Calculated properties

rev-vdW-DF2 run on tetragonal SnMn2Ge (I4mm), +1% isotropic strain within the (001) plane finished: theoretical E_gap = 0.00 eV
PBE0-1/3 run on trigonal ZnCd5SSe5 (P3m1), -2% isotropic strain within the (0001) plane finished: theoretical E_g^dir = 2.738 eV
DFT (PBEsol) run on ZnInAsSe (R3m), +4.5% biaxial strain in the (0001) plane, other dimensions held finished: reflectance at 589 nm = 39.04 %, index of refraction n for 589 nm light = 3.885, imaginary refractive index (589 nm) = 1.276, index of refraction n for 193 nm light = 1.331, imaginary refractive index (193 nm) = 2.113
DFT (PBEsol) run on trigonal PtRbCsC2 (P3m1) finished: m_e* = 0.32 m0
PBEsol+DMFT run on D022 Al3Nb (I4/mmm), [100], [001] shear strain component = +0.75% finished: theoretical E_gap = 0.00 eV [observed: unstrained Al3Nb (tI8 (Al3Ti type), I4/mmm): band gap 0 eV (a metal, no gap)]
B1WC run on chalcopyrite AlAgS2 (I-42d), +2% biaxial strain in (100), no Poisson relaxation finished: theoretical E_g^dir = 2.916 eV [observed: unstrained AlAgS2 (I-42d): band gap 3.13 eV (single crystal, room-temperature gap)]
HSE06 hybrid DFT run on cubic Pd12Cr (Im-3) (remark: not the ground state) finished: density of states within about 0.4 eV of the Fermi energy = 0.780 states/eV per atom, spin polarisation of the electronic states near the Fermi level = 57.03 %, highest spin moment of any atom = 3.260 μ_B
DFT-LDA run on orthorhombic Pt3Pd3Fe2 (Fmmm) finished: density of states within about 0.4 eV of the Fermi energy = 1.138 states/eV per atom, highest spin moment of any atom = 3.153 μ_B